Cd3Se2Te [No. 156], +2% biaxial strain parallel to (0001) by MACE-MPA-0+D3(BJ) (machine-learned potential) → volume per atom 31.6 A^3/atom
InSi2TaO8 [I-4m2] by MACE-MPA-0 (machine-learned potential) → volume per atom 11.0 A^3/atom
Fe [I4/mmm], -1.2% biaxial strain in the (110) plane by MEAM (force field) → volume per atom 11.5 A^3/atom [lab value: unstrained Fe (Im-3m): volume 11.77 Å³/atom (300 K, diffraction)]
NaLiC2 [No. 44], +3% biaxial strain parallel to (010) by PBE+D4 → volume per atom 16.0 A^3/atom
InAlN2 [No. 156], +0.5% [0001] uniaxial strain by MACE-MPA-0 (machine-learned potential) → volume per atom 13.2 A^3/atom
Ge4Si [No. 166] by DFT (PBEsol) → volume per atom 22.2 A^3/atom
ZrGe3O8 [No. 21] by SevenNet-l3i5+D3(BJ) (machine-learned potential) → volume per atom 11.7 A^3/atom
GaB5As6 [Pmm2], -1% uniaxial strain along [001] by r2SCAN meta-GGA → volume per atom 14.9 A^3/atom
AgCd [No. 221] by r2SCAN meta-GGA → volume per atom 18.8 A^3/atom [lab value: volume 18.46 Å³/atom (diffraction)]
CaCd2Zn5O8 [P3m1] by SevenNet-0 (machine-learned potential) → volume per atom 14.2 A^3/atom
Zr3TiO8 [P-4m2], at 5 GPa by PET-OMAD-S (machine-learned potential) → volume per atom 10.5 A^3/atom
AuB3P3 [No. 6] by GFN1-xTB (tight binding) → volume per atom 17.2 A^3/atom
CaTi2O5 [Cmcm] by r2SCAN meta-GGA → volume per atom 14.9 A^3/atom
Ti3MoN2 [No. 44], -2% biaxial strain parallel to (100) by DFT (PBEsol) → volume per atom 11.9 A^3/atom
Si4C3Ge [Pm], +2% biaxial strain in the (001) plane by DFT (PBEsol) → volume per atom 12.8 A^3/atom
FeTaS4 [No. 65], +0.5% biaxial strain parallel to (001) by SevenNet-l3i5 (machine-learned potential) → volume per atom 17.7 A^3/atom
Sn3Si [No. 156], -2% biaxial strain parallel to (0001) by GFN1-xTB (tight binding) → volume per atom 30.2 A^3/atom
Ba2BiNbO6 [No. 38] by SevenNet-0+D3(BJ) (machine-learned potential) → volume per atom 16.9 A^3/atom
Sn3Ge4Si3 [Cm], -0.8% biaxial strain in the (100) plane by GFN1-xTB (tight binding) → volume per atom 25.6 A^3/atom
AlBP2 [P-3m1] by PBE+D3(BJ) → volume per atom 14.3 A^3/atom
Ni6Al2BiSb [No. 25] by MACE-MPA-0 (machine-learned potential) → volume per atom 15.2 A^3/atom
YSc2AlN4 [No. 12], +2% biaxial strain parallel to (100) by DFT (PBE) → volume per atom 12.1 A^3/atom
Hg4SeTe3 [No. 160], +1% [0001] uniaxial strain by Stillinger-Weber (force field) → volume per atom 32.4 A^3/atom
L12 Pt3Ga [Pm-3m] by DFT-LDA → volume per atom 14.4 A^3/atom [lab value: Pt3Ga (P4/mbm): volume 14.76 Å³/atom (diffraction)]